Calculations on In1 Y2 Zn1 (P4/mmm) ([001] axis strained uniaxially by +2.4%) with LAK yield a calculated energy gap of 0.0 eV. With MS2, we obtain for Cu1 K1 Se1 (P6̄m2) a calculated energy gap of 0.3 eV. Calculations on Ga2 O3 Sc1 Zr6 (C2/m) with DFT-r2SCAN yield a calculated energy gap of 0.0 eV. Calculations on NiSi2 (I4/mcm) (on the lattice of NiAl2) with HISS yield a calculated energy gap of 0.0 eV. With DFT-PBEsol, we obtain for Al1 Ga3 O10 Si2 (Pnn2) a calculated energy gap of 3.7 eV. Calculations on ReIr5 (Cmmm) (+1.5% biaxial strain in the (001) plane) with HSEsol yield a calculated energy gap of 0.0 eV. Calculations on Ca1 I1 In1 S1 (R3m) with DFT (LDA) yield a calculated energy gap of 1.6 eV. Calculations on PSe2 (C2) with optPBE-vdW yield a calculated energy gap of 1.2 eV. Calculations on Hf4 Mn1 (I4/m) (at the lattice parameters of Ta₄Mn) with DFT-PBEsol yield a calculated energy gap of 0.0 eV. Calculations on monoclinic Y₂O₃ with DFT-r2SCAN yield a calculated energy gap of 4.6 eV. As measured, Y2O3 (cubic, Ia-3) has a band gap of 5.6 eV. With LAK, we obtain for cubic GeS (Fm3̄m) a calculated energy gap of 0.4 eV. When GeS (orthorhombic) is measured, the band gap is 1.6 eV (indirect). Calculations on Al1 Ba1 Ga1 Se4 (Ama2) with LC-ωPBE yield a calculated energy gap of 8.1 eV. Calculations on Fe1 N4 (P1̄) (-2% (001) biaxial strain) with PBEsol+DMFT yield a calculated energy gap of 0.0 eV. With HSE03, we obtain for MgSn (Pm-3m) (on the lattice of InSn) a calculated energy gap of 0.0 eV. With r2SCAN+D3(BJ)-ATM, we obtain for In2Al2N3P (Cm) (remark: doubtful: the gap is so narrow that the bands may be crossed or inverted) a calculated energy gap of 0.1 eV. Calculations on TiAuAg2 (I4/mmm) with DFT (LDA) yield a calculated energy gap of 0.0 eV. With DFT-HSE06, we obtain for Cd6 S2 Se3 Te1 (P3m1) a calculated energy gap of 0.8 eV. With MS-B86bl, we obtain for Ag1 Au1 P1 Sb1 Sr2 (Cm) a calculated energy gap of 0.0 eV. Calculations on Mn2CoGe (F-43m) (+1.5% shear strain between [110] and [001]) with PBEsol+DMFT yield a calculated energy gap of 0.0 eV. Calculations on orthorhombic PtSi (Pnma) (+3% biaxial strain in the (100) plane) with DFT-PBEsol yield a calculated energy gap of 0.0 eV. In the lab, unstrained PtSi (B31, Pnma) shows a band gap of 0 eV (a metal, no gap). With DFT-HSE06, we obtain for TiAl2Si (I-4m2) a calculated energy gap of 0.0 eV. With DFT-HSE06, we obtain for Au2 Cu1 Sb1 Se4 (I4̄2m) (at a pressure of 1 GPa) a calculated energy gap of 0.0 eV. Calculations on Cd2 Ge1 N4 Sn1 (I4̄) with B3LYP yield a calculated energy gap of 1.5 eV. With DFT-HSE06, we obtain for Be1 O1 (P4₂/mnm) a calculated energy gap of 9.1 eV. When Be1 O1 (wurtzite, P63mc) is measured, the band gap is 10.6 eV. Calculations on Hf3Ti6CN2 (C2/m) with DFT-r2SCAN yield a calculated energy gap of 0.0 eV. Calculations on chalcopyrite MgSiN2 (I-42d) (at 5 GPa) with DFT-HSE06 yield a calculated energy gap of 4.8 eV. Experiment gives MgSiN2 (Pna21) at ambient pressure a band gap of 5.6 eV (X-ray emission and absorption). With HLE17, we obtain for Al3 Ga2 In1 N6 (Cm) (+3% (001) biaxial strain) a calculated energy gap of 2.5 eV. Calculations on Al1 B2 In1 N4 (Pm) ([001] axis strained uniaxially by -2.25%) with DFT-r2SCAN yield a calculated energy gap of 2.8 eV. Calculations on ordered Cd₀.₅Zn₀.₅S (Pmn2₁) with PBEsol+U yield a calculated energy gap of 1.5 eV. With BEEF-vdW, we obtain for Ge2 W1 (I4/mmm) ([100] axis strained uniaxially by +0.75%) a calculated energy gap of 0.0 eV. Calculations on Ca3SnS4 (P4/mmm) with DFT-HSE06 yield a calculated energy gap of 0.7 eV. Calculations on Lu3 S1 Sb2 (P3̄m1) with HISS yield a calculated energy gap of 0.0 eV.